DFT results

compound; space group; case; theory; remark; result; measured
Mg3PbS4; R3m; 1 GPa; DFT (r2SCAN); doubtful; hole effective mass (harmonic mean over directions) 2.270 m₀; -
Sn2MoSe6; C2/m; -; rVV10; not the ground state; net spin moment 0.09 Bohr magnetons per atom; -
InMn2NaTe4; I-42m; +3% uniaxial strain parallel to [110]; SevenNet-l3i5+D3(BJ) (machine-learned potential); -; volume 33.5 Å^3/atom; -
InBPSb; Pmm2; -; PET-OMAD-S (machine-learned potential); -; volume 21.2 Å^3/atom; -
Zn5Hg2S6Te; R3m; ε_biax = +2% in the (0001) plane, all other strains zero; DFT (PBEsol); -; "E_strain 6.380 meV atom⁻¹; average of the two in-plane principal stresses (tension taken as positive) 2.651 GPa"; -
trimagnesium diarsenide (Mg3As2); Pn-3m; -; DFT (PBEsol); doubtful; "direction-averaged optical dielectric constant 10.14; mean long-wavelength refractive index 3.184"; -
TiAl2BaO6; P4/mmm; -; SCAN; -; computed band gap E_g 0.54 eV; -
WZrO5; I4mm; 5 GPa; DFT-LDA; doubtful; hole effective mass (harmonic mean over directions) 1.551 m₀; -
Pd4GeTi; P-6m2; -; SCAN; -; density of electronic states g(E) within roughly 0.2 eV on either side of the Fermi level 0.672 states/eV per atom; -
TiPb9O11; P4; ε_biax = -2.25% in the (001) plane, all other strains zero; DFT-LDA; -; effective mass of electrons 0.47 m₀; -
high quartz (silicon dioxide); -; ε_biax = -1.2% in the (10-10) plane; DFT (PBEsol); -; volume 13.7 Å^3/atom; unstrained SiO2 (P6222): volume 13.23 Å³/atom (diffraction)
ZnBeSe2; R3m; -; DFT (PBEsol); -; "min. optical phonon freq. at Γ (imag. as negative) 70.09 cm-1; direction-averaged optical dielectric constant 6.671; mean long-wavelength refractive index 2.583; birefringence Δn (n_e − n_o) 0.030"; -
Pt2YSi2; P4/nmm; -; DFT (PBEsol); -; volume 16.9 Å^3/atom; -
Al2Cr3TiC2; P3m1; +2% uniaxial strain parallel to [11-20]; MACE-MPA-0 (machine-learned potential); -; volume 11.8 Å^3/atom; -
ReTiNb2; P2/m; ε_biax = +2.4% in the (001) plane; DFT (PBEsol); -; "lattice parameter a 2.874 Å; unit-cell edge length b 4.624 Å; lattice constant c 5.116 Å; ρ 10.49 g/cm^3; nearest-neighbor distance averaged over all atoms 2.653 Å; minimum first-shell distance around Ti 2.654 Å"; -
AlSc4N5; R-3m; -; PET-MAD-S 1.6 (machine-learned potential); -; ΔE_f -2.04 eV per atom; -
Ti2CN; R-3m; +1.5% uniaxial strain parallel to [1-100]; DFT (PBEsol); -; computed band gap E_g 0.00 eV; -
tantalum(IV) telluride (TaTe2); -; 2D sheet; DFT (r2SCAN); -; work function Φ 4.47 eV; -
Ga2Al2N3As; P3m1; -; rev-vdW-DF2; -; volume 14.2 Å^3/atom; -
SnGeSi2O8; Pm; +2.4% uniaxial strain along [001]; DFT (PBEsol); -; computed smallest direct gap 2.233 eV; -
AlCuPt2; P4/mmm; ε_biax = -0.5% in the (100) plane; DFT (PBE); -; "lattice constant c 3.514 Å; ρ 14.21 g/cm^3; nearest-neighbor distance averaged over all atoms 2.654 Å; minimum first-shell distance around Al 2.654 Å; maximum distance from Al to its first-shell neighbors 2.827 Å; strain perpendicular to the (100) plane 0.508 %"; -
Ti5CoSb3; P63/mcm; -; DFT (PBE); -; volume 17.6 Å^3/atom; -
Sn6Mn6Hf; P6/mmm; ε_biax = -0.75% in the (0001) plane; DFT (PBE); -; "lattice parameter a 5.353 Å; lattice constant c 8.989 Å; ρ 9.084 g/cm^3; nearest-neighbor distance averaged over all atoms 2.727 Å; minimum first-shell distance around Mn 2.677 Å; maximum distance from Mn to its first-shell neighbors 2.773 Å"; unstrained Sn6Mn6Hf (P6/mmm): a = 5.449, c = 8.977 Å (300 K, neutron powder diffraction)
Al2Na2SiSb; P4mm; using the Na2Al2SiGe cell parameters; DFT-LDA; doubtful; density of electronic states g(E) within roughly 0.2 eV on either side of the Fermi level 0.314 states/eV per atom; -
Al3CuNiRh; Cmcm; -; DFT (PBEsol); without LO-TO splitting; highest phonon wavenumber at q = 0 (without LO–TO splitting) 392 cm-1; -
RuSi2; Fm-3m; -; WC; -; "density of electronic states g(E) within roughly 0.2 eV on either side of the Fermi level 0.739 states/eV per atom; ⟨v_F⟩ 5.687 10⁵ m/s"; -
B1 lanthanum monoarsenide; -; -; PBE+D3; -; "VRH shear modulus G 42.26 GPa; Young's modulus (Voigt–Reuss–Hill average) 104.9 GPa; c11 163.7 GPa; c12 19.40 GPa; c44 29.09 GPa"; -
ReWS3Se; P3m1; -; MACE-MPA-0 (machine-learned potential); doubtful: it includes the strain energy of another functional's geometry; ΔE_f -0.47 eV per atom; -
Re2TaS5Se; -; 2D sheet, uniaxially strained in-plane by +2.4%, normal to a shortest lattice vector, remaining dimensions unchanged; DFT (PBE); doubtful; work function Φ 4.71 eV; -
TiHf3O8; Pmm2; -; DFT (PBEsol); -; computed smallest direct gap 2.799 eV; -
MgZnSe2; Cmmm; -; SevenNet-l3i5 (machine-learned potential); -; incompressibility 45 GPa; -
Ti2LaKO6; Amm2; -1% uniaxial strain parallel to [100]; DFT (PBEsol); -; "maximum distance from K to its first-shell neighbors 2.877 Å; mean transverse strain ε_trans 0.331 %"; -